DFT results

compound	space group	case	functional	remark	result	experiment
MgSb2O6	P42/mnm, #136	-	hybrid DFT (HSE06)	-	theoretical direct gap Eg^dir 3.30 eV; mass per unit volume 6.02 g/cm^3; decomposition energy (negative if stable) -141 meV per atom	optical gap 4.3 eV (powder, optical), density 5.99 g/cm³ (byströmite, calculated from X-ray cell)
CsLaCdTe3	Cmcm, #63	sodium incorporated on the cadmium sublattice (Na_Cd)	r2SCAN, against HSE06's band edges	-	acceptor level above the VBM 0.42 eV; deepest defect level measured from the nearest band edge 0.42 eV	-
RaLa24As23	P4/nnc, #126	-	r2SCAN+rVV10	-	mass per unit volume 6.84 g/cm^3; decomposition energy (negative if stable) 289 meV per atom; energy of cohesion 5.08 eV/atom; N(EF) 0.33 per eV per atom	-
SrCu2Si	Pmmn, #59	(012) facet	DFT (r2SCAN)	-	E_vac − EF 3.49 eV	-
Ru5ZnAl7	P4/nmm, #129	-	DFT (r2SCAN)	-	net magnetization 0.00 μB/atom	-
Nb4Co3NiSn4H	Cm	no spin	DFT (r2SCAN)	-	theoretical direct gap Eg^dir 0.85 eV	-
Cu2GeO3	Cc, #9	-	DFT (r2SCAN)	-	incompressibility 81 GPa	-
Y3Sc2Sn3	P63/mcm, #193	-	DFT (r2SCAN)	the magnetic order is undecided	net magnetization 0.09 μB/atom	-